We ran LDA on Ni2GeSi [Pmn21, orthorhombic] (remark: doubtful: it includes the strain energy of another functional's geometry) and found that its ΔHf is -0.47 eV per atom.
When PtNi5 [Pmmm, orthorhombic] is calculated with LDA (remark: doubtful: it includes the strain energy of another functional's geometry), the ΔHf is 0.06 eV per atom.
In experiments on LaAl3 (P63/mmc), the formation enthalpy is -176 kJ/mol (powder, direct calorimetry). We ran WC on Ni3Sn-type LaAl3 [P63/mmc, hexagonal] (remark: doubtful: it includes the strain energy of another functional's geometry) and found that its ΔHf is -0.46 eV per atom.
We ran r2SCAN on ScGaO3 [R3c, rhombohedral] and found that its ΔHf is -2.92 eV per atom.
We ran PBE on Cd2Zn3Se4Te [Imm2] and found that its ΔHf is -0.61 eV per atom.
We ran LDA on TiSnSSe3 [Pm, monoclinic] (remark: doubtful: it includes the strain energy of another functional's geometry) and found that its ΔHf is -0.74 eV per atom.
When YPd2Sb2 [P4/nmm, tetragonal] is calculated with PBE, the ΔHf is -0.72 eV per atom.
Experiment gives PdAu3 (alloy, Fm-3m) a formation enthalpy of -32 kJ/mol (298 K, direct reaction calorimetry). When L12 PdAu3 is calculated with PBEsol (remark: doubtful: it includes the strain energy of another functional's geometry), the ΔHf is -0.05 eV per atom.
We ran PET-MAD-S 1.6 (machine-learned potential) on Cd3F2Br2Cl2 [Fmmm, orthorhombic] and found that its ΔHf is -1.52 eV per atom.
When CsScBrCl2 [P4/mmm] is calculated with PET-MAD-S 1.6 (machine-learned potential), the ΔHf is -2.14 eV per atom.
We ran PBE on Sc3AlN4 [Pm-3m] and found that its ΔHf is -1.63 eV per atom.
When CoPdNi4Si12 [Cmmm, orthorhombic] is calculated with r2SCAN, the ΔHf is -0.34 eV per atom.
We ran optB88-vdW on Sn2Ge2Se3Te [Pm] (remark: doubtful: it includes the strain energy of another functional's geometry) and found that its ΔHf is -0.34 eV per atom.
We ran MACE-MPA-0 (machine-learned potential) on GeSi13 [R3m, rhombohedral] and found that its ΔHf is 0.00 eV per atom.
When Ba2CoNiO5 [P4/mmm, tetragonal] is calculated with PBE, the ΔHf is -1.69 eV per atom.
When Zn4SnGeSi2N8 [P1, triclinic] is calculated with SCAN (remark: doubtful: it includes the strain energy of another functional's geometry), the ΔHf is -0.57 eV per atom.